Formula  Space group  experimental value  Functional  Result
CdIn2S4  Fd-3m  a = 10.797 Å  r2SCAN meta-GGA  lattice constant a 10.912 Å
trigonal Li2ZrF6  -  a = 4.973, c = 4.658 Å (diffraction)  rev-vdW-DF2  lattice constant a 4.994 Å; lattice constant c 4.666 Å
CsNbB2O6  Pmn21  a = 7.527, b = 3.988, c = 9.717 Å (diffraction, on the paper's own axes)  r²SCAN+D3  lattice constant a 7.562 Å; lattice constant b 3.971 Å; lattice constant c 9.712 Å
Zn2In2S5  R3m  a = 3.85, c = 46.27 Å (IIIa, 300 K)  rVV10  lattice constant a 3.929 Å; lattice constant c 46.231 Å
anatase TiO2  I41/amd  a = 3.784, c = 9.514 Å (anatase)  r2SCAN meta-GGA  lattice constant a 3.778 Å; lattice constant c 9.583 Å
NaInO2  R-3m  a = 3.235 Å (rhombohedral delafossite, hexagonal setting)  rVV10  lattice constant a 3.294 Å; lattice constant c 16.438 Å
scheelite-type CaMoO4  I41/a  a = 5.24, c = 11.46 Å (H0_4)  r2SCAN meta-GGA  lattice constant a 5.227 Å; lattice constant c 11.380 Å
W5B21  P63/m  -  vdW-DF-cx  lattice constant a 8.991 Å; lattice constant c 6.340 Å
K2Ce(PO4)2  I41/amd  a = 7.032, c = 16.68 Å (diffraction)  DFT (PBEsol)  lattice constant a 6.844 Å; lattice constant c 17.752 Å
CsCl-type PdAl  -  a = 3.036 Å (β)  DFT (PBEsol)  lattice constant a 3.043 Å
kesterite Cu2ZnGeS4  I-4  a = 5.342, c = 10.51 Å (X-ray diffraction)  BLYP  lattice constant a 5.479 Å; lattice constant c 10.866 Å
CaGa2O4  Pna21  a = 10.189, b = 7.725, c = 9.032 Å (diffraction, on the paper's own axes)  revPBE  lattice constant a 10.508 Å; lattice constant b 7.968 Å; lattice constant c 9.347 Å